First-principles data

- Na3TaS4 (I-42m), (100) surface, 9.2 Å film: HSE06 valence band maximum below the vacuum level 6.19 eV
- ZrS2 (R-3m), sheet, 3 layers: HSE06+D3 valence band maximum below the vacuum level 7.06 eV; vs observed: ZrS2 (P-3m1): ionisation energy 6.9 eV (single crystal, (001) face, photoemission threshold)
- rhombohedral Li<sub>4</sub>SrAs<sub>2</sub>(11-20) (#166), 8.7 Å film: HISS valence band maximum below the vacuum level 4.23 eV
- orthorhombic ordered Mg<sub>0.5</sub>Cd<sub>0.5</sub>S(1 1 0) (#26), 14.1 Å film: HSE06 valence band maximum below the vacuum level 6.83 eV
- Al2PAs (I-42d), (110) surface, 3.9 Å film: HLE16 valence band maximum below the vacuum level 7.11 eV
- monoclinic Mn<sub>2</sub>TiSe<sub>4</sub>(0 1 0) (#8), 3.5 Å film: HSE06 valence band maximum below the vacuum level 6.32 eV
- hexagonal MgCuAs(10-10) (#186), 7.1 Å film: BEEF-vdW valence band maximum below the vacuum level 4.53 eV
- K2CuCoH6, (11-20) film, about 11 Å thick (on the ordered crystal's own axes), with F for the outermost H: HSE06 valence band maximum below the vacuum level 5.37 eV
- MgTl2SiTe4 (I-42m), (100) surface, 12.5 Å film: TM valence band maximum below the vacuum level 5.49 eV
- triclinic HfZr<sub>2</sub>S<sub>3</sub>Te<sub>3</sub> (#1), sheet, 1 layer: HSE06+D3(BJ) valence band maximum below the vacuum level 5.22 eV
- tetragonal Cs<sub>2</sub>ZnSnTe<sub>4</sub>(1 0 0) (#121), 4.5 Å film: HSE12s+SOC valence band maximum below the vacuum level 5.46 eV
- triclinic KHSe<sub>3</sub>(0 0 1) (#2), 12.6 Å film: r2SCAN valence band maximum below the vacuum level 5.01 eV
- CsTl2NbTe4 (I-42m), (100) surface, 12.3 Å film: PBEsol valence band maximum below the vacuum level 5.14 eV
- tetragonal LiZnPO<sub>4</sub>(1 0 0) (#82), 7.1 Å film: vdW-DF3-opt1 valence band maximum below the vacuum level 7.75 eV
- orthorhombic Sr<sub>2</sub>GeN<sub>2</sub>(1 1 0) (#64), 4.8 Å film: HSE06 valence band maximum below the vacuum level 3.19 eV
- SrAlSiH, (11-20) film, about 8 Å thick, with Br for the outermost H: mBEEF valence band maximum below the vacuum level 4.73 eV
- monoclinic Pb<sub>2</sub>HgO<sub>2</sub>Cl<sub>2</sub> (#12), sheet, 2 layers: TPSS valence band maximum below the vacuum level 5.89 eV
- Ba2HfS2Se2 (I4/mmm), (100) surface, 12.3 Å film: r2SCAN valence band maximum below the vacuum level 4.53 eV
- Cs4HgP2 (R-3m), (11-20) surface, 15.3 Å film: vdW-DF3-opt2 valence band maximum below the vacuum level 2.53 eV
- orthorhombic CaAg<sub>2</sub>GeF<sub>8</sub>(0 1 0) (#65), 7.6 Å film: r2SCAN valence band maximum below the vacuum level 6.52 eV
- monoclinic CaMnF<sub>6</sub>(0 1 0) (#12), 11.4 Å film: r²SCAN+rVV10 valence band maximum below the vacuum level 8.35 eV
- trigonal Al<sub>4</sub>N<sub>2</sub>PAs(11-20) (#156), 5.3 Å film: PBEsol valence band maximum below the vacuum level 5.27 eV
- CdCN2 (I-42d), (110) surface, 13.8 Å film: WC valence band maximum below the vacuum level 5.93 eV
- rhombohedral Sb<sub>2</sub>SSe<sub>2</sub> (#166), sheet, 1 layer: HSEsol valence band maximum below the vacuum level 5.80 eV